[PBE] KInSn [F-43m] (remark: without LO-TO splitting): maximum zone-center phonon frequency (no LO-TO splitting) = 151 cm⁻¹
[r2SCAN+rVV10] AgCu2Sn [F-43m], on the lattice of AgCu2Ga: density of states N(E) averaged over approximately E_F ± 0.2 eV = 0.185 states/eV per atom, mean carrier speed at the Fermi energy = 14.01 10⁵ m/s
[r2SCAN+rVV10] TaW3S7Te [Cm]: density of states N(E) averaged over approximately E_F ± 0.4 eV = 0.224 states/eV per atom
[PBE0@PBE] Hf2ZrO6 [P-3m1]: theoretical bandgap energy = 6.2 eV
[GFN1-xTB (tight binding)] TiS2, sheet: minimum optical phonon frequency ω_min at the Γ point (imaginary modes negative) = 193.6 cm⁻¹
[PBEsol] Sn2CGe [P3m1] (remark: without LO-TO splitting): maximum zone-center phonon frequency (no LO-TO splitting) = 520 cm⁻¹
[LAK] Rb2Se [Fm-3m], on the lattice of Rb2S: minimum optical phonon frequency ω_min at the Γ point (imaginary modes negative) = 90.96 cm⁻¹
[PBEsol] Sc3Y2N5 [I4/mmm]: Hill-averaged shear modulus G_H = 141.9 GPa, isotropic Young's modulus in the Voigt–Reuss–Hill (VRH) scheme = 340.3 GPa, elastic constant C11 = 376.5 GPa, elastic constant C12 = 92.86 GPa, elastic constant C13 = 92.70 GPa, elastic constant C33 = 385.1 GPa
[r2SCAN+D3(BJ)] Sn4S3Se4Te [P3m1], -1.5% uniaxial strain along [0001]: theoretical bandgap energy = 0.0 eV
[HSE06] Sn7GeO8 [Cm]: theoretical bandgap energy = 2.1 eV
[PBE] GdFePt [Imma]: longest Gd bond length in the first coordination shell = 3.330 Å
[PW91] B31 NiSi, +2.4% uniaxial strain along [001]: average volume per atom = 12 Å³/atom; vs experiment: unstrained NiSi (Pnma): volume = 12.09 Å³/atom (diffraction)
[PBEsol] TiCrC2 [R-3m], +1% biaxial strain in the (0001) plane: theoretical bandgap energy = 0.0 eV
[PET-MAD-S 1.6 (machine-learned potential)] AlMoC [P31m]: E_f = 0.0 eV per atom
[r²SCAN] TiWO5 [Pm] (remark: doubtful): electron effective mass = 0.76 m_0
[HSE06@PBE] BiSb3Te6, sheet, +2% biaxial strain in its plane: electron affinity (EA) = 4.4 eV
[HSE06@PBE] WTe2 [R3m]: theoretical bandgap energy = 1.3 eV; vs experiment: WTe2 (1T' monolayer, Pmn21): band gap = 0.06 eV (monolayer, film, ARPES)
[PBE+D3(BJ)] Re4S5SeTe2 [P3m1], at 2 GPa (remark: doubtful: a label or description may not fit the structure that was computed): mean distance between the Re site and its first-shell neighbors = 2.401 Å
[MACE-MPA-0+D3(BJ) (machine-learned potential)] AuI [P63mc]: average volume per atom = 33 Å³/atom; vs experiment: AuI (P42/ncm): volume = 32.48 Å³/atom (diffraction)
[r2SCAN+rVV10] VTiSi2 [Cmmm], on the lattice of HfTiSi2: density of states N(E) averaged over approximately E_F ± 0.2 eV = 0.743 states/eV per atom
[r²SCAN] TaCo2 [Fd-3m]: net magnetic moment μ = 1.0 μB per atom
[PET-OMAD-S (machine-learned potential)] In3AlGa2P6 [P31m]: E_f = -0.3 eV per atom
[HSE03] KNbO3 [Pm-3m]: theoretical bandgap energy = 2.5 eV
[SevenNet-l3i5 (machine-learned potential)] HfPdNi2Ge2 [P4mm], +1.2% shear strain between [100] and [001]: E_strain = -0.081 meV/atom, τ = -0.123 GPa
[PBEsol] LiHS [Ama2], +4.5% shear strain between [001] and [010]: theoretical minimum direct band gap = 3.240 eV
[MACE-MPA-0 (machine-learned potential)] HfN [Fm-3m], on the lattice of TiN (remark: without LO-TO splitting): maximum zone-center phonon frequency (no LO-TO splitting) = 594 cm⁻¹
[PBE] HfZrS2Se2 [P1], P1 order with 50% unlike pairs (remark: doubtful: it includes the strain energy of another functional's geometry): energy measured from that of the C2 ordering with an unlike-pair fraction of 67% = 0.201 meV/atom
[HSE06] Sc2Ge2Te5 [P-3m1]: theoretical bandgap energy = 1.0 eV
[PBEsol] Ag2CuSn [Pmm2], -1% uniaxial strain along [010]: density of states N(E) averaged over approximately E_F ± 0.2 eV = 0.260 states/eV per atom, E_strain = 0.507 meV/atom, uniaxial stress σ (positive in tension) = -1.022 GPa
[PET-OMat-S (machine-learned potential)] MgFeF4 [Cmmm] (remark: without LO-TO splitting): maximum zone-center phonon frequency (no LO-TO splitting) = 482 cm⁻¹
[rev-vdW-DF2] TaWSSe3 [P3m1], -3.6% biaxial strain in the (11-20) plane, other dimensions held: density of states N(E) averaged over approximately E_F ± 0.2 eV = 0.424 states/eV per atom, E_strain = 23.88 meV/atom, average in-plane stress (σ_xx + σ_yy)/2 (tensile > 0) = -5.577 GPa
[PW91] cubic CsPbBr3 [Pm-3m]: theoretical bandgap energy = 1.6 eV